DFT results

According to HISS, SrGa2Se2Te2 in Cccm (on the lattice of BaGa2Se2Te2) has a theoretical smallest direct gap of 2.262 eV.
At the DFT (r2SCAN) level, MoAs₂ in #12 (started as C2) shows an energy of formation of -0.3 eV/atom.
According to GW (G0W0@HSE06), SnSi5 in I-4m2 (+1.5% uniaxial strain along [001]) has a theoretical band gap of 0.9 eV.
At the hybrid DFT (HSE06) level, CaYPd₄Ga₂ in #187 (remark: doubtful: it includes the strain energy of another functional's geometry) shows an energy of formation of -1.0 eV/atom.
At the DFT (r2SCAN) level, TaRh₂Al₃ in #99 shows an energy of formation of -0.7 eV/atom.
At the DFT (r2SCAN) level, ordered Mg₀.₂Cd₀.₈Te in #160 (+2.25% uniaxial strain along [1-100]) shows an energy relative to the unstrained cell of 2.194 meV/atom and a uniaxial stress, positive in tension of 0.907 GPa.
At the PET-OMat-S (machine-learned potential) level, Ti₃W₂Al in #123 shows a volume of 16 Å³/atom.
According to DFT (r2SCAN), CdZnSnSe₄ in #82 has an energy of formation of -0.6 eV/atom.
According to PET-OMat-S (machine-learned potential), Hf3P4 in I-43d (remark: without LO-TO splitting) has a top optical phonon of 320 cm-1.
According to WC, Ga3PSb2 in P3m1 has a density of states within about 0.2 eV of the Fermi level of 0.047 states/eV per atom.
According to hybrid DFT (HSE06), Y4AuZn in P4/mmm has a volume of 27 Å³/atom.
At the DFT (PBEsol) level, GeSi5C5Sn in P3m1 (at 5 GPa) shows a density of states within about 0.4 eV of the Fermi level of 0.127 states/eV per atom.
According to DFT (r2SCAN), ordered Hf₀.₂₅Ti₀.₇₅ in #123 has a density of 7.181 g/cm³, a mean distance to the nearest neighbour of 2.974 Å, a lattice constant a of 4.210 Å, a lattice constant c of 4.203 Å and a mean distance from the Ti site to its 8 nearest neighbours of 2.974 Å.
According to WC, Si₃C in #156 (at 5 GPa) has a theoretical band gap of 0.0 eV.
According to DFT (r2SCAN), MgCdZnSe3 in P63mc has a hole mass (harmonic mean over directions) of 0.517 m_e.
According to DFT (PBEsol), Hg6BeS2Se5 in R3m (remark: without LO-TO splitting) has a top optical phonon of 516 cm-1.
At the EAM (force field) level, Ta6NiPt3 in Amm2 (+0.75% biaxial strain in the (100) plane) shows a volume of 17 Å³/atom.
At the DFT (PBEsol) level, Ga₂AlPAs₂ in #156 shows a bulk modulus of 75 GPa.
According to DFT (r2SCAN), Ti₃Pt₃Ge₂C in #119 has a mean electron mass of 0.39 m_e.
At the DD-r2SCANH level, Zn₃BiI₃ in #6 shows a theoretical smallest direct gap of 1.523 eV.
According to mTASK, ordered Sn₀.₅Si₂.₅As₄ in #6 has a density of states within about 0.4 eV of the Fermi level of 0.112 states/eV per atom.
According to PET-OMAD-S (machine-learned potential), Cs2AgRhCl6 in P-3m1 (remark: without LO-TO splitting) has a top optical phonon of 311 cm-1.
According to r2SCAN+D3(BJ)-ATM, Li₂ZrF₆ in #162 has a volume of 11 Å³/atom. Experiment gives Li2ZrF6 (P-31m) a volume of 11.09 Å³/atom (diffraction).
According to hybrid DFT (HSE06), Li2In in Cmcm has a density of states within about 0.2 eV of the Fermi level of 0.228 states/eV per atom.